* NiCoSi4 (#129), 2/2 SL: DFT-LDA DOS within ~0.4 eV of E_F 0.205 states/eV per atom
* Mo6SiGe (#210), 2/2 SL: DFT (PBEsol) DOS within ~0.4 eV of E_F 0.444 states/eV per atom
* PtFeNi6 (#225), 1/1 SL: revPBE DOS within ~0.4 eV of E_F 1.164 states/eV per atom, spin polarization near the Fermi level -60.21 %, highest spin moment of any atom 3.000 μ_B
* NbVN2 (#187): DFT-LDA DOS within ~0.4 eV of E_F 0.178 states/eV per atom
* Cu2Ni4PtCo (#156), 1/1 SL: rSCAN DOS within ~0.4 eV of E_F 0.996 states/eV per atom, spin polarization near the Fermi level -68.57 %, highest spin moment of any atom 2.033 μ_B
* Mo2CrVN4 (#164), 1/1 SL: DFT (PBEsol) (remark: doubtful) DOS within ~0.4 eV of E_F 0.581 states/eV per atom
* AlTaTi2C2 (#194): WC DOS within ~0.4 eV of E_F 0.347 states/eV per atom
* ZrTiCl2F2 (P-3m1), 2 + 2 superlattice: DFT (PBE) DOS within ~0.4 eV of E_F 0.753 states/eV per atom, spin polarization near the Fermi level 33.76 %, highest spin moment of any atom 0.894 μ_B
* Ti4AlInN2 (P-3m1), 2 + 2 superlattice: r2SCAN meta-GGA DOS within ~0.4 eV of E_F 0.451 states/eV per atom
* W6MoTa (#166), 1/1 SL: DFT (PBE) DOS within ~0.4 eV of E_F 0.444 states/eV per atom, Voigt–Reuss–Hill shear modulus 141.1 GPa, Hill Young's modulus E_H 363.4 GPa, elastic stiffness c11 468.7 GPa, elastic stiffness c12 189.0 GPa, elastic stiffness c13 197.8 GPa
* SnInAu3Ag3 (#156), 2/2 SL: DFT (PBEsol) (remark: doubtful: the average over energy may be far from the value at the Fermi level itself, and can even change the other way) DOS within ~0.4 eV of E_F 0.301 states/eV per atom
* A15 trivanadium silicide: DFT (PBE) (remark: doubtful) DOS within ~0.4 eV of E_F 1.155 states/eV per atom
* PdCuSnBi (P3m1): DFT (PBEsol) DOS within ~0.4 eV of E_F 0.395 states/eV per atom
* AlCuNi (#156): RPBE DOS within ~0.4 eV of E_F 0.584 states/eV per atom
* Hf2CoP (P21/m): DFT (PBE) DOS within ~0.4 eV of E_F 0.744 states/eV per atom
* BiPd4As2PBr4 (#1), 2/2 SL: DFT (PBE) DOS within ~0.4 eV of E_F 0.335 states/eV per atom
* Sn2Ni3Sb2 (#8): DFT (PBE) DOS within ~0.4 eV of E_F 0.425 states/eV per atom
* Mo2Hf2CN3 (#156): r2SCAN meta-GGA (remark: doubtful) DOS within ~0.4 eV of E_F 0.601 states/eV per atom
* L10 FePt: PW91 DOS within ~0.4 eV of E_F 0.706 states/eV per atom, spin polarization near the Fermi level -43.66 %, highest spin moment of any atom 3.115 μ_B [experiment: ordered moment 2.8 μB (for Fe, by neutron diffraction, on a bulk sample)]
* WMoGe2Si2 (#99), 1/1 SL: DFT (PBE) DOS within ~0.4 eV of E_F 0.203 states/eV per atom
* TiRuRhCo (Pmmm): rSCAN DOS within ~0.4 eV of E_F 1.060 states/eV per atom
* ZrTi2PdSi4 (Pm): DFT (PBEsol) DOS within ~0.4 eV of E_F 0.611 states/eV per atom
* YLaGe4 (#191), 2/2 SL: optB88-vdW DOS within ~0.4 eV of E_F 0.522 states/eV per atom
* Pd2Ni2SiGe3 (#6), 1/1 SL: WC DOS within ~0.4 eV of E_F 0.323 states/eV per atom